When monoclinic CuP2 (#14) is calculated with HSE, the calculated least direct gap is 1.55 eV.

We ran HSE on rhombohedral HfBiLaCaO6 (#146) and found that its calculated least direct gap is 4.37 eV and its calculated band gap with spin-orbit coupling is 3.81 eV.

When Ca3SiO (P63/mmc) is calculated with HSE, the calculated least direct gap is 1.31 eV. As measured, Ca3SiO (Pnma) has a band gap of 0.87 eV (powder, diffuse reflectance).

When triclinic Cs2WO3F4 (#2) is calculated with HSE, the calculated least direct gap is 5.09 eV and the calculated band gap with spin-orbit coupling is 4.95 eV.

We ran HSE on Mg2Ga4O2S5Cl2 (P3m1) and found that its calculated least direct gap is 2.45 eV.

When monoclinic Sr2PtO2H2S2 (#12) is calculated with HSE, the calculated least direct gap is 2.90 eV.

We ran HSE on cubic Y3AsTe3 (#214) and found that its calculated least direct gap is 0.53 eV and its calculated band gap with spin-orbit coupling is 0.24 eV.

When orthorhombic AlBeAgTe3 (#20) is calculated with HSE, the calculated least direct gap is 2.46 eV.